DFT results

r2SCAN+D3(BJ) predicts that SrPdO3 (P6322) has a calculated band gap of 2.0 eV.
HSE06 gives InMg3N3 (P4/mmm) a density of states within about 0.2 eV of the Fermi level of 0.307 states/eV per atom.
In the lab, Si0.5Ge0.5 (alloy, amorphous) shows an optical gap of 1.45 eV (film, hydrogenated a-Si,Ge:H, about 50 at.% Ge, glow discharge, Tauc plot). TASK predicts that zinc-blende Si0.5Ge0.5 (uniaxial ε_[110] = +2.25%, ε_⊥ = 0) has a calculated band gap of 1.0 eV.
PBEsol gives F6GaLa (Fm-3m) (remark: doubtful) a hole mass (harmonic mean over directions) of 5.650 m_e.
Measurements on MnGe (P213) at ambient pressure find a band gap of 0 eV (a metal, no gap). r²SCAN gives B20 manganese monogermanide (under 15 GPa pressure) a calculated band gap of 0.0 eV.
HSE06 gives Ba6PtAg (Amm2) an energy of formation of -0.3 eV/atom.
PBEsol gives COZr2 (R-3m) (under 2 GPa pressure) a resistivity from phonons at 300 K (in the basal plane) of 11.49 μΩ cm, a resistivity from phonons at 300 K (along c) of 30.47 μΩ cm, an electron-phonon coupling constant λ of 0.451 and an electrons' mean free path at 300 K of 8.085 nm.
PBEsol predicts that CuGe2Sb3 (Imm2) has an energy of formation of 0.1 eV/atom.
LDA predicts that BrNaO6Pd (P312) (remark: doubtful) has a hole mass (harmonic mean over directions) of 3.838 m_e.
GFN1-xTB (tight binding) gives CGe4Sn3 (P3m1) a lowest optical phonon at the zone centre (negative if imaginary) of -30.69 cm⁻¹.
PET-OMat-S (machine-learned potential) gives ordered SrAl1.5Ga0.5S2Se2 (Pm) an energy of formation of -1.3 eV/atom.
PBEsol predicts that Ti4CN3 (I4/mmm) has an elastic constant C33 of 594.6 GPa, an elastic constant C44 of 187.6 GPa, a Poisson's ratio (Hill average) of 0.213, a longitudinal speed of sound in a polycrystal of 10.27 km/s, a transverse speed of sound in a polycrystal of 6.203 km/s and an elastic Debye temperature of 966.2 K.